Computed values

Calculations on the Sn4Ge3 (001) surface (space group C2/m) (film 6.1 angstroms in thickness) with PBEsol yield a work function Φ of 4.07 eV.

Experiment gives the (0001) surface of Ru (P63/mmc) a work function of 5.4 eV ((0001) face). With r2SCAN, we obtain for the hcp Ru (0001) surface (space group P6_3/mmc) (film 6.4 angstroms in thickness) a work function Φ of 4.94 eV.

With PBEsol, we obtain for the CoCuSn2 (11-20) surface (space group P-3m1) (film 8.0 angstroms in thickness) a work function Φ of 4.50 eV.

Calculations on the marcasite-type FeSe2 (100) surface (space group Pnnm) (film 16.5 angstroms in thickness) with SCAN yield a work function Φ of 4.58 eV.

With PBEsol, we obtain for the (100) surface of Cu3Se2 (space group P-421m) (12.5 Å film) a work function Φ of 5.48 eV.

Calculations on a P dopant on a Te site (PTe) in a sheet of Hf3S2Se2Te2 (substitution level 1/6) with PBEsol (remark: doubtful) yield a work function Φ of 5.38 eV.

With PBE, we obtain for the PtRu2GaAl2 (100) surface (space group Cmmm) (film 8.5 angstroms in thickness) a work function Φ of 4.81 eV.

Calculations on the V2CB (110) surface (space group P4/mmm) (film 6.3 angstroms in thickness) with PBE yield a work function Φ of 4.57 eV.

Calculations on the PdAu (11-20) surface (space group R-3m) (film 7.1 angstroms in thickness) with r2SCAN yield a work function Φ of 4.87 eV.

With LAK, we obtain for the (110) surface of half-Heusler HfNiSn (space group F-43m) (10.8 Å film) a work function Φ of 4.32 eV.

In experiments on HfC (Fm-3m), the work function is 3.3 eV (approximate value). Calculations on the NaCl-type HfC (001) surface (film 9.3 angstroms in thickness) with PBE yield a work function Φ of 3.98 eV.

With r2SCAN+rVV10, we obtain for a thin film exposing the (010) face of AgAl3 (t_film ≈ 12 Å, surface ∥ parent {110}_cubic) a work function Φ of 4.26 eV.